Task: estimate the GGA-PBEsol result for ordered Zr0.5Ti0.5N (P4/mmm, #123).
Answer: D_calc 6.479 g/cm3, mean nearest-neighbour (NN) spacing 2.200 Å, mean Ti–neighbor distance (6 nearest neighbors) 2.204 Å and mean Zr–neighbor distance (6 nearest neighbors) 2.204 Å

Experiment gives TiMgO3 (R-3) a density of 3.91 g/cm³ (298 K) and a = 5.055, c = 13.899 Å (diffraction).
Task: estimate the GGA-PBEsol result for ilmenite-type TiMgO3.
Answer: D_calc 3.912 g/cm3, mean nearest-neighbour (NN) spacing 1.901 Å, unit cell dimension a 5.050 Å, lattice parameter c 13.85 Å and mean Ti-site bond distance (CN = 6) 1.980 Å

Task: estimate the GGA-PBEsol result for ordered Sc0.75Al0.25N (Pm-3m, #221).
Answer: D_calc 4.280 g/cm3, mean nearest-neighbour (NN) spacing 2.194 Å, unit cell dimension a 4.389 Å, mean Sc–neighbor distance (6 nearest neighbors) 2.194 Å and mean Al–neighbor distance (6 nearest neighbors) 2.194 Å

Task: estimate the GGA-PBEsol result for CdZnS2 (P3m1).
Answer: D_calc 4.572 g/cm3, mean nearest-neighbour (NN) spacing 2.375 Å, unit cell dimension a 3.940 Å, lattice parameter c 6.535 Å and mean S-site bond distance (CN = 4) 2.429 Å

Task: estimate the GGA-PBEsol result for ordered InP0.75As0.25 (P-4m2, #115).
Answer: D_calc 4.992 g/cm3, mean nearest-neighbour (NN) spacing 2.561 Å, unit cell dimension a 4.197 Å, lattice parameter c 11.84 Å and mean In-site bond distance (CN = 4) 2.568 Å

In experiments on unstrained YS (cubic, Fm-3m), the density is 4.92 g/cm³.
Q: What does GGA-PBEsol give for NaCl-type YS (under biaxial strain of +0.8% in the (001) plane)?
A: The D_calc is 4.869 g/cm3, the mean nearest-neighbour (NN) spacing is 2.725 Å, the minimum first-shell distance around S is 2.725 Å, the largest S–ligand distance in the first coordination shell is 2.751 Å and the strain along the (001) plane normal is -0.149 %.

Experimentally, Ni2YSi2 (I4/mmm) has a = 3.963, c = 9.544 Å (powder X-ray diffraction).
Task: estimate the GGA-PBEsol result for Ni2YSi2 (I4/mmm, #139).
Answer: D_calc 5.988 g/cm3, mean nearest-neighbour (NN) spacing 2.428 Å, unit cell dimension a 3.925 Å, lattice parameter c 9.450 Å and mean Y-site bond distance (CN = 18) 3.101 Å

Q: What does GGA-PBEsol give for Ba4Cl5F3 (P-43m)?
A: The D_calc is 3.950 g/cm3, the mean nearest-neighbour (NN) spacing is 2.964 Å, the unit cell dimension a is 6.906 Å, the mean F–neighbor distance (4 nearest neighbors) is 2.964 Å and the mean Cl–neighbor distance (4 nearest neighbors) is 3.007 Å.

Q: What does GGA-PBEsol give for PdVSi (P4/nmm, #129)?
A: The D_calc is 7.295 g/cm3, the mean nearest-neighbour (NN) spacing is 2.503 Å, the unit cell dimension a is 3.345 Å, the lattice parameter c is 7.543 Å and the mean V-site bond distance (CN = 9) is 2.580 Å.

In experiments on Sr2Ge (Pnma), a = 8.13, b = 5.2, c = 9.58 Å (diffraction, on the paper's own axes).
Task: estimate the GGA-PBEsol result for Sr2Ge (Pnma, #62).
Answer: D_calc 4.216 g/cm3, mean nearest-neighbour (NN) spacing 3.177 Å, unit cell dimension a 8.013 Å, cell parameter along the b axis 5.123 Å, lattice parameter c 9.511 Å and mean Ge-site bond distance (CN = 9) 3.378 Å

Q: What does GGA-PBEsol give for NbVCO (P3m1, #156)?
A: The D_calc is 7.236 g/cm3, the mean nearest-neighbour (NN) spacing is 2.106 Å, the unit cell dimension a is 2.899 Å, the lattice parameter c is 5.417 Å and the mean O-site bond distance (CN = 7) is 2.262 Å.

Task: estimate the GGA-PBEsol result for ordered Al0.5Ga0.5P (P-4m2, #115).
Answer: D_calc 3.245 g/cm3, mean nearest-neighbour (NN) spacing 2.362 Å, unit cell dimension a 3.860 Å, lattice parameter c 5.451 Å and mean Al-site bond distance (CN = 4) 2.364 Å

When CuTi (amorphous) is measured, the density is 6.25 g/cm³.
Task: estimate the GGA-PBEsol result for CuTi (Pnma, #62).
Answer: D_calc 6.635 g/cm3, mean nearest-neighbour (NN) spacing 2.551 Å, unit cell dimension a 5.103 Å, cell parameter along the b axis 4.165 Å, lattice parameter c 5.249 Å and mean Cu-site bond distance (CN = 9) 2.603 Å

Task: estimate the GGA-PBEsol result for B3N2Sb (I-4m2).
Answer: D_calc 5.170 g/cm3, mean nearest-neighbour (NN) spacing 1.751 Å, unit cell dimension a 2.644 Å, lattice parameter c 16.75 Å and mean Sb-site bond distance (CN = 4) 2.644 Å

Task: estimate the GGA-PBEsol result for GeSnSSe (R3m, #160).
Answer: D_calc 5.504 g/cm3, mean nearest-neighbour (NN) spacing 2.727 Å, unit cell dimension a 3.982 Å, lattice parameter c 19.93 Å and mean Ge-site bond distance (CN = 6) 2.773 Å

When TiRhSb (F-43m) is measured, a = 6.088 Å (MgAgAs type).
Task: estimate the GGA-PBEsol result for half-Heusler TiRhSb (F-43m).
Answer: D_calc 8.107 g/cm3, mean nearest-neighbour (NN) spacing 2.627 Å, unit cell dimension a 6.067 Å and mean Rh-site bond distance (CN = 8) 2.627 Å

Task: estimate the GGA-PBEsol result for BeCd3Te4 (P-43m).
Answer: D_calc 5.778 g/cm3, mean nearest-neighbour (NN) spacing 2.596 Å, unit cell dimension a 6.268 Å, mean Cd–neighbor distance (4 nearest neighbors) 2.804 Å and mean Be–neighbor distance (4 nearest neighbors) 2.471 Å

Task: estimate the GGA-PBEsol result for PdRu3 (Pm-3m, #221).
Answer: D_calc 12.52 g/cm3, mean nearest-neighbour (NN) spacing 2.678 Å, unit cell dimension a 3.787 Å, mean Pd–neighbor distance (12 nearest neighbors) 2.678 Å and mean Ru–neighbor distance (12 nearest neighbors) 2.678 Å

Q: What does GGA-PBEsol give for Ti3TaC4 (Pm-3m, #221)?
A: The D_calc is 7.580 g/cm3, the mean nearest-neighbour (NN) spacing is 2.169 Å, the unit cell dimension a is 4.338 Å, the mean Ta–neighbor distance (6 nearest neighbors) is 2.169 Å and the mean Ti–neighbor distance (6 nearest neighbors) is 2.169 Å.

Q: What does r²SCAN give for HfCl2 (Fm-3m, #225)?
A: The D_calc is 6.930 g/cm3, the mean nearest-neighbour (NN) spacing is 2.687 Å, the unit cell dimension a is 6.206 Å and the mean Cl-site bond distance (CN = 6) is 2.826 Å.

As measured, AlCuS2 (I-42d) has a density of 3.47 g/cm³ (chalcopyrite) and a = 5.323 Å.
Task: estimate the GGA-PBEsol result for chalcopyrite AlCuS2 (I-42d, #122).
Answer: D_calc 3.552 g/cm3, mean nearest-neighbour (NN) spacing 2.269 Å, unit cell dimension a 5.258 Å, lattice parameter c 10.46 Å and mean Al-site bond distance (CN = 4) 2.266 Å

Q: What does GGA-PBEsol give for Ta3NbC2 (P3m1)?
A: The D_calc is 13.36 g/cm3, the mean nearest-neighbour (NN) spacing is 2.178 Å, the unit cell dimension a is 3.099 Å, the lattice parameter c is 9.858 Å and the mean Nb-site bond distance (CN = 3) is 2.183 Å.

Q: What does GGA-PBEsol give for VNb2B6 (R-3m, #166)?
A: The D_calc is 6.405 g/cm3, the mean nearest-neighbour (NN) spacing is 1.956 Å, the unit cell dimension a is 5.303 Å, the lattice parameter c is 9.632 Å, the mean Nb–neighbor distance (12 nearest neighbors) is 2.390 Å and the mean V–neighbor distance (12 nearest neighbors) is 2.383 Å.

Task: estimate the GGA-PBEsol result for ordered Ga0.5In0.5N (R-3m, #166).
Answer: D_calc 8.035 g/cm3, mean nearest-neighbour (NN) spacing 2.189 Å, unit cell dimension a 3.138 Å, lattice parameter c 15.45 Å and mean Ga-site bond distance (CN = 6) 2.154 Å

Task: estimate the GGA-PBEsol result for CsCl-type WTa.
Answer: D_calc 18.32 g/cm3, mean nearest-neighbour (NN) spacing 2.780 Å, mean W–neighbor distance (8 nearest neighbors) 2.780 Å and mean Ta–neighbor distance (8 nearest neighbors) 2.780 Å

Q: What does GGA-PBEsol give for ordered Sr0.75Ca0.25S (Pm-3m, #221)?
A: The D_calc is 3.482 g/cm3, the mean nearest-neighbour (NN) spacing is 2.951 Å, the unit cell dimension a is 5.903 Å, the mean Ca–neighbor distance (6 nearest neighbors) is 2.951 Å and the mean Sr–neighbor distance (6 nearest neighbors) is 2.951 Å.

Task: estimate the GGA-PBEsol result for Pb4Te3Se (Pm-3m).
Answer: D_calc 8.344 g/cm3, mean nearest-neighbour (NN) spacing 3.178 Å, unit cell dimension a 6.357 Å, mean Se–neighbor distance (6 nearest neighbors) 3.178 Å and mean Te–neighbor distance (6 nearest neighbors) 3.178 Å

As measured, BP (F-43m) has a density of 2.97 g/cm³ (cubic, theoretical density) and a = 4.538 Å.
Q: What does r²SCAN give for cubic BP?
A: The D_calc is 2.982 g/cm3, the mean nearest-neighbour (NN) spacing is 1.962 Å, the unit cell dimension a is 4.532 Å and the minimum B–neighbor distance d_min is 1.962 Å.

Task: estimate the GGA-PBEsol result for AlTi3B (Pm-3m, #221).
Answer: D_calc 3.977 g/cm3, mean nearest-neighbour (NN) spacing 2.291 Å, unit cell dimension a 4.231 Å and mean B-site bond distance (CN = 6) 2.115 Å

Measurements on Ag (P63/mmc) find a = 2.886, c = 10 Å (diffraction). Measurements on Ag (cubic close-packed, Fm-3m) find a density of 10.5 g/cm³.
Task: estimate the GGA-PBEsol result for 4H-Ag (initial structure: P63/mmc).
Answer: D_calc 10.76 g/cm3, mean nearest-neighbour (NN) spacing 2.853 Å, unit cell dimension a 2.853 Å, lattice parameter c 9.445 Å and minimum Ag–neighbor distance d_min 2.853 Å

In experiments on CsO3Br (R3m), a = 6.507, c = 8.232 Å.
Q: What does r²SCAN give for CsO3Br (R3m)?
A: The D_calc is 4.316 g/cm3, the mean nearest-neighbour (NN) spacing is 1.982 Å, the unit cell dimension a is 6.507 Å, the lattice parameter c is 8.208 Å and the mean Cs-site bond distance (CN = 9) is 3.273 Å.

In experiments on MgSiO3 (enstatite, Pbca), the density is 3190 kg/m³.
Task: estimate the GGA-PBEsol result for MgSiO3 (R-3c, #167).
Answer: D_calc 3.194 g/cm3, mean nearest-neighbour (NN) spacing 1.691 Å, unit cell dimension a 4.998 Å, lattice parameter c 14.48 Å and mean Si-site bond distance (CN = 3) 1.592 Å